Compound  Space group  System  Functional  Remark  Highest Γ-point phonon frequency [1/cm]  measured
2H-silicon carbide  P63mc  -  GFN1-xTB (tight binding)  without LO-TO splitting  712  SiC (3-layer polytype, F-43m): highest zone-centre phonon = 795 cm⁻¹ (Raman)
ZB indium(III) arsenide  -  -2.4% biaxial strain in (001), no Poisson relaxation  GFN1-xTB (tight binding)  without LO-TO splitting  252  unstrained InAs (zinc blende, F-43m): highest zone-centre phonon = 218.7 cm⁻¹ (300 K, micro-Raman backscattering)
Sc3In2AlN6  P3m1  -  PET-OMAD-S (machine-learned potential)  without LO-TO splitting  652  -
rutile TiO2  P42/mnm  -  LDA  without LO-TO splitting  816  highest zone-centre phonon = 826 cm⁻¹ (rutile, single crystal, B2g mode)
TiSiC2  P3m1  -  PBEsol  without LO-TO splitting  804  -
Sr2ZrSnO6  I4/m  -  PBE  without LO-TO splitting  751  -
ZnSnO3  C2/m  -  MACE-MPA-0 (machine-learned potential)  without LO-TO splitting  630  -
lanthanum lutetium oxide (LaLuO3)  P63/mmc  -  PBE  without LO-TO splitting  578  -
CuPt-ordered InGaP2  R3m  +1.5% biaxial strain in the (0001) plane, other dimensions held  PBE  without LO-TO splitting  328  unstrained InGaP2 (alloy, F-43m): highest zone-centre phonon = 372 cm⁻¹ (infrared transmission)
LaAlSi  I41md  +2% biaxial strain in the (001) plane  PBEsol+D3(BJ)  without LO-TO splitting  446  unstrained LaAlSi (body-centered tetragonal, LaPtGe-type, I41md): highest zone-centre phonon = 422 cm⁻¹ (single crystal, 300 K, polarized Raman spectroscopy)
Mn3TlTe3  P63/m  -  SevenNet-l3i5 (machine-learned potential)  without LO-TO splitting  392  -
ordered AgAlS0.5Se1.5  P3m1  -  PET-OMAD-S+D3(BJ) (machine-learned potential)  without LO-TO splitting  522  -
ScAlO3  C2/m  -  MACE-MPA-0 (machine-learned potential)  without LO-TO splitting  742  -
Rh3PtNi2Al6  P4mm  -  PET-OMat-S (machine-learned potential)  without LO-TO splitting  382  -
CuAu-ordered copper indium diselenide  -  (001) biaxial strain, ε = -2%  PBEsol+D3  without LO-TO splitting  228  unstrained CuInSe2 (I-42d): highest zone-centre phonon = 212 cm⁻¹ (unpolarised far-infrared reflectivity)
3R-molybdenum ditelluride  -  -  rev-vdW-DF2  without LO-TO splitting  280  MoTe2 (P63/mmc): highest zone-centre phonon = 290 cm⁻¹ (micro-Raman)
MoAl2  P4/mmm  -1.5% biaxial strain in the (001) plane  EAM (force field)  without LO-TO splitting  268  -
Cs2K3AgO2Te  P-4m2  -  MACE-MPA-0 (machine-learned potential)  without LO-TO splitting  503  -
SnO2  I41/amd  on the lattice of TiO2  PBEsol  without LO-TO splitting  987  unstrained SnO2 (rutile, P42/mnm): highest zone-centre phonon = 776 cm⁻¹ (B2g Raman)
ZrVN2  P-6m2  -  PET-OMAD-S (machine-learned potential)  without LO-TO splitting  649  -
NaMgAs  P4/nmm  under uniaxial strain of -1.5% in the [100] direction, other dimensions fixed  PBEsol  without LO-TO splitting  315  -
rock-salt lanthanum monoxide  Fm-3m  -  PBE  without LO-TO splitting  325  -
lithium selenogallate (LiGaSe2)  R3m  strained +1.2% in shear between [1-100] and [0001]  PBE  without LO-TO splitting  405  -
lanthanum monoselenide (LaSe)  Fm-3m  in the unit cell of LaS  PET-OMat-S (machine-learned potential)  without LO-TO splitting  214  -
Ta2MoSi6  Immm  -  PET-OMat-S (machine-learned potential)  without LO-TO splitting  378  -
WC-type niobium mononitride  -  pressurized to 5 GPa  PET-OMAD-S (machine-learned potential)  without LO-TO splitting  559  -
Pb2SnHf3O9  P4/mmm  -  MACE-MPA-0 (machine-learned potential)  without LO-TO splitting  746  -
Pb2CaWO6  Fm-3m  -  PBEsol  without LO-TO splitting  863  -
Ir5Ni3Ge4  Pmm2  -  SevenNet-l3i5 (machine-learned potential)  doubtful: it relaxed to a cell whose proportions differ from the given one's by over 8%; without LO-TO splitting  272  -
MnNi2Si  Fm-3m  -  MACE-MPA-0 (machine-learned potential)  without LO-TO splitting  274  -
ordered AlP0.25As0.5Sb0.25  R3m  +0.5% axial strain in the [0001] direction  GFN1-xTB (tight binding)  without LO-TO splitting  410  -
B2 ScAl  Pm-3m  +2.4% biaxial strain in (001), no Poisson relaxation  PET-OMAD-S (machine-learned potential)  without LO-TO splitting  271  -